Calculated properties

Zn3BeAlAsS4 (P1, No. 1) was studied in r2SCAN with spin-orbit coupling, where its overall single-axis fraction of the VBM spin texture (r2SCAN) equals 90 %, its conduction-band-edge spin splitting calculated with r²SCAN equals 0.000 meV, its r2SCAN k-linear spin-splitting coefficient at the CBM equals 0.03 eV Å, its relative weight of the Rashba component in the r2SCAN conduction-band-edge spin texture equals 0.00 % and its r2SCAN VBM valley splitting equals 0.000 meV.
Experiment gives GaSe (phase not stated) a band gap of 2.0 eV (approximate value). Experiment gives GaSe (ε, P-6m2) a smallest direct gap of 2.13 eV (single crystal, 4.2 K, magneto-optical absorption). GaSe (C2/c) was studied in DFT-HSE06, where its theoretical smallest valence-to-conduction band separation at the same k-point equals 1.04 eV and its theoretical band gap including spin-orbit coupling equals 0.93 eV.
The (120) surface of LiGaSe2 (Pna21) was studied in r2SCAN+rVV10, where its E_surf equals 0.53 J/m².
Within band alignment in G0W0 (on r2SCAN's bands), a (11-1) slab of scandium arsenate (ScAsO4) (P2_1/c, No. 14) is found to have an IP (G0W0) of 8.30 eV and an EA (G0W0, most stable surface) of 3.85 eV.
When HfSiSe (tetragonal, P4/nmm) is measured, the density is 8.65 g/cm³ (X-ray density). hafnium silicon selenide (HfSiSe) (I4/mmm, No. 139) was studied in r2SCAN+rVV10, where its crystal density equals 8.23 g/cm3, its decomposition energy (negative if stable) equals 100 meV per atom, its atomisation energy per atom equals 5.77 eV atom⁻¹ and its DOS at the Fermi level equals 0.17 per eV per atom.
Within DFT-r2SCAN, Li3MgScZrN4 (Cm, No. 8) is found to have a crystal density of 3.79 g/cm3, a decomposition energy (negative if stable) of 49 meV per atom and an atomisation energy per atom of 4.81 eV atom⁻¹.
Within DFT-r2SCAN, the (113) surface of BiW2Se3SBr2Cl (C2) (remark: may be polar) is found to have an E_surf of 0.36 J/m².
As measured, CuAl0.25Ga0.75Te2 (alloy, I-42d) has a band gap of 1.34 eV (nanostructure). Within r2SCAN+rVV10, copper gallium aluminum telluride (Cu4Ga3AlTe8) (C2, No. 5) is found to have a theoretical E_gap of 0.84 eV.
Within DFT-r2SCAN, lutetium tungsten oxide (Lu6WO12) (R-3, No. 148) is found to have a K_0 of 165 GPa.
Zn2SnSiN4 (Pc, No. 7) was studied in DFT-HSE06, where its theoretical smallest valence-to-conduction band separation at the same k-point equals 3.03 eV, its theoretical band gap including spin-orbit coupling equals 2.93 eV, its crystal density equals 5.87 g/cm3 and its decomposition energy (negative if stable) equals 24 meV per atom.
Within r2SCAN+rVV10, cesium potassium magnesium fluoride (Cs3K3Mg5F16) (I4mm, No. 107) is found to have a crystal density of 4.07 g/cm3, a decomposition energy (negative if stable) of 14 meV per atom and an atomisation energy per atom of 4.59 eV atom⁻¹.
Cs2Zr27Bi18N18 (P3m1) was studied in DFT-r2SCAN, where its net magnetic moment μ equals 0.00 μB per atom.
GaAl3Sb2As2 (P-4m2) was studied in r2SCAN+rVV10, where its shear modulus μ equals 38 GPa and its E-modulus equals 96 GPa.
Within DFT-r2SCAN, a (001) slab of CaNi2Ga2 intermetallic (I4/mmm, No. 139) is found to have a workfunction of 2.35 eV.
ScZrBS2 (P3m1) was studied in DFT-r2SCAN, where its formation energy equals -1.02 eV atom⁻¹.
Within DFT-r2SCAN, ThCu intermetallic (Cmcm, No. 63) is found to have a shear modulus μ of 22 GPa and an E-modulus of 60 GPa.